| Crystal | Symmetry | Case | Theory | Volume [Å³/atom] | measured |
|---|---|---|---|---|---|
| Cu2YGaS4 | I-4 | - | WC | 21 | - |
| LiScPb2O6 | R3 | uniaxially strained by +0.8% along [11-20] | MACE-MPA-0 (machine-learned potential) | 13 | - |
| LuCuSi | P63mc | +1% equibiaxial strain in (0001) | PET-OMat-S (machine-learned potential) | 17 | unstrained LuCuSi (P63/mmc): volume 17.33 Å³/atom (diffraction) |
| AgHg2InS4 | Cm | - | r2SCAN | 25 | - |
| beta-Ge3N4 | P63/m | -3% biaxial strain in the (10-10) plane | PET-OMat-S (machine-learned potential) | 12 | - |
| Fe3Ga | Immm | - | PBEsol | 12 | Fe3Ga (Pm-3m): volume 12.67 Å³/atom (diffraction) |
| TaIr | Pnma | - | r2SCAN | 16 | TaIr (Pmma): volume 15.47 Å³/atom (diffraction) |
| ScGaAl2N4 | P3m1 | pressurized to 1.5 GPa | WC | 12 | - |
| TiZrSnS6 | Cm | - | vdW-DF2 | 24 | - |
| double perovskite Ba2MgWO6 | - | - | r²SCAN+SOC | 13 | volume 13.32 Å³/atom (diffraction) |
| YZrCu2 | Fm-3m | - | r²SCAN+D3(BJ)-ATM | 19 | - |
| LuF3 | P-3m1 | - | PET-OMat-S (machine-learned potential) | 14 | - |
| Ti2Pt2GeSi | R3m | -1.5% uniaxial strain along [0001] | PBEsol | 17 | - |
| Sr2SnO4 | Cmce | -1% equibiaxial strain in (100) | PBEsol | 15 | - |
| Zn3Ge | Pm-3m | - | PET-OMAD-S (machine-learned potential) | 15 | - |
| Cu4Fe2SiGeS8 | Pm | - | HSE06 | 19 | - |